DFT results

Task: estimate the PET-OMAD-S (machine-learned potential) result for AgCu2Al in F-43m.
Answer: volume per atom 13.4 Å^3/atom

Experimentally, LaAs (Fm-3m) has a volume of 28.72 Å³/atom (diffraction).
Task: estimate the MACE-MPA-0 (machine-learned potential) result for rock-salt lanthanum arsenide.
Answer: volume per atom 29.8 Å^3/atom